1. Li2 O2 Pd1 (space group Immm): SevenNet-0 (machine-learned potential) volume 11 Å³ per atom [experiment: volume = 10.41 Å³/atom (diffraction)]
2. Cl4 K2 Pd1 (space group I4/mmm): r2SCAN (remark: doubtful) density of electronic states g(E) within roughly 0.2 eV on either side of the Fermi level 0.188 states/eV per atom
3. Ga3Pb (space group Pm-3m): r2SCAN (remark: doubtful) density of electronic states g(E) within roughly 0.2 eV on either side of the Fermi level 0.330 states/eV per atom, average Fermi velocity 13.78 10⁵ m/s
4. Ca4 Nb1 P1 S8 (space group C2/m): PET-MAD-S 1.6 (machine-learned potential) bulk modulus K 57 GPa
5. Co1 Ru1 Si2 (space group P2₁), (001) in-plane biaxial strain of -3%: PBEsol longest center-to-vertex distance in the Co coordination polyhedron 2.870 angstrom, relative change in the (001) interplanar spacing 3.310 %
6. Pb2SbBr (space group P3m1): PBE orientationally averaged effective hole mass (harmonic average) 0.765 m₀
7. Nb1 O4 Ti1 (space group Pmn2₁): r2SCAN heat of formation -3.1 eV per atom
8. C1 In1 Mn3 (space group Pm3̄m): PBEsol spin polarisation in the vicinity of the Fermi level -34.20 %, largest local spin magnetic moment μ_spin 1.327 μB
9. LiFeNO4 (space group P212121): r2SCAN largest local spin magnetic moment μ_spin 3.620 μB
10. Co1 Fe1 Mn1 Ni5 (space group Pmm2): PBE (remark: doubtful: it includes the strain energy of another functional's geometry) heat of formation -0.1 eV per atom
11. Li4NbCu3O8 (space group C2/m), +1.5% biaxial strain in the (001) plane: PBEsol (remark: doubtful) net magnetization 0.2 μB per atom
12. LaNi2Ge2 (space group I4/mmm), -1% uniaxial strain along [001]: PBEsol calculated band-gap energy 0.0 eV [experiment: unstrained LaNi2Ge2 (I4/mmm): band gap = 0 eV (a metal, no gap)]
13. InGaAlN3 (space group Cm), +1.2% uniaxial strain along [100]: PET-MAD-S 1.6 (machine-learned potential) ΔE vs. the undeformed cell 1.342 meV per atom, σ (uniaxial, tension positive) 2.968 GPa
14. Ni1 Sb2 Tl1 (space group P4̄m2): vdW-DF-cx frequency of the lowest Γ-point optical mode (negative values denote imaginary frequencies) 43.04 cm⁻¹
15. Mo1 O9 W2 (space group P4/mmm), external pressure of 2 GPa: LDA density of electronic states g(E) within roughly 0.4 eV on either side of the Fermi level 0.230 states/eV per atom
16. S1 Se3 W2 (space group Pmn2₁): LDA (remark: doubtful: it includes the strain energy of another functional's geometry) heat of formation -0.7 eV per atom
17. Se4 Ti1 Zr1 (space group P2/m), (100) in-plane biaxial strain of +1.2%: r2SCAN+D3(BJ) cell length a 6.043 angstrom, unit-cell edge length b 3.715 angstrom, lattice parameter c 6.437 angstrom, calculated density 5.229 g/cc, ⟨dNN⟩ 2.599 angstrom, shortest center-to-vertex distance in the Zr coordination polyhedron 2.677 angstrom
18. Al2 La1 Lu1 O6 (space group I4̄2m), -1% uniaxial strain parallel to [110]: PBE orientationally averaged effective hole mass (harmonic average) 1.089 m₀, ΔE vs. the undeformed cell 0.804 meV per atom, σ (uniaxial, tension positive) -2.423 GPa
19. Ge1 Nb2 S1 (space group Imm2): PBEsol (remark: doubtful) density of electronic states g(E) within roughly 0.2 eV on either side of the Fermi level 0.196 states/eV per atom
20. Ag1 Br2 In1 (space group R3m): PBEsol (remark: doubtful) orientationally averaged effective hole mass (harmonic average) 0.972 m₀
21. Ba2 O6 Pb1 Ti1 (space group P4/mmm), external pressure of 15 GPa: PBE volume 13 Å³ per atom
22. In1 Te1, nanosheet, constrained to the InSe lattice: PBE (remark: without LO-TO splitting) ω_max(Γ) 212 cm⁻¹
23. Co4 Ge1 Si3 (space group R3): SCAN (remark: doubtful: it includes the strain energy of another functional's geometry) heat of formation -0.4 eV per atom
24. TiO₂ (anatase): SevenNet-l3i5 (machine-learned potential) energy relative to the P3121 phase -39.71 meV per atom